Computed values

1. HfTi₄C₂N₃ in Imm2, orthorhombic, biaxial ε_∥ = +2%, (001) plane: PBE cell length a 3.149 angstrom, b-axis length 4.427 angstrom, c-axis lattice parameter 15.25 angstrom, crystal density 6.810 g/cm3, mean nearest-neighbour distance 2.164 angstrom, shortest Ti–X distance (X in the first shell) 2.123 angstrom
2. Al₂S₃ (aluminium sulphide) in R3̄c, rhombohedral: SevenNet-l3i5 (machine-learned potential) lowest Γ-point phonon frequency excluding acoustic modes (imaginary reported as negative) 161.8 cm⁻¹
3. HfZrGe2N4 in Pmm2: MACE-MPA-0 (machine-learned potential) V/N 13 Å³/atom
4. InSb (indium(III) antimonide) in P6̄m2, hexagonal: PBE density of states within about 0.2 eV of the Fermi energy 0.530 states/eV per atom
5. SnSi₅Ge₆ in P4̄m2, tetragonal, [110]–[001] shear strain: +3.38%: GLLB-SC orientationally averaged effective hole mass (harmonic average) 0.134 m_e
6. HfZrMo4N6 in C2/m: r2SCAN V/N 11 Å³/atom
7. SnCoPF in P4/mmm, tetragonal: PBE bulk elastic modulus 60 GPa
8. TiHfCN in P4/mmm, tetragonal: PBEsol density of states within about 0.2 eV of the Fermi energy 0.300 states/eV per atom, average band velocity magnitude at E_F 6.595 10⁵ m/s
9. InGa₃Se₄ in P3m1, trigonal: PET-MAD-S 1.6+D3(BJ) (machine-learned potential) bulk elastic modulus 32 GPa
10. InPN2 in P3m1, on the lattice of InBN2: PBE density of states within about 0.2 eV of the Fermi energy 0.433 states/eV per atom, average band velocity magnitude at E_F 3.210 10⁵ m/s
11. SnSi₉ in R3m, rhombohedral: MACE-MPA-0 (machine-learned potential) bulk elastic modulus 79 GPa
12. Al₃InP₄ in P4̄3m, cubic, biaxial ε_∥ = +0.5%, (001) plane: HSE06@PBE calculated E_g 2.4 eV
13. InNbS₄ in I4̄, tetragonal: r2SCAN+D3(BJ) orientationally averaged effective hole mass (harmonic average) 0.989 m_e
14. LiYTe₂ in R3m, rhombohedral: PBE Debye temperature (elastic) 100.4 K
15. rhombohedral germanium monotelluride: PBEsol (remark: without LO-TO splitting) ω_max(Γ) 126 cm⁻¹ [experiment: highest zone-centre phonon = 127 cm⁻¹ (rhombohedral ferroelectric, Raman scattering)]
16. CdTi2SnO6 in R3, +1.8% shear strain between [0001] and [11-20]: PBEsol mean nearest-neighbour distance 1.963 angstrom, shortest Ti–X distance (X in the first shell) 1.885 angstrom, maximum distance from Ti to its first-shell neighbors 2.095 angstrom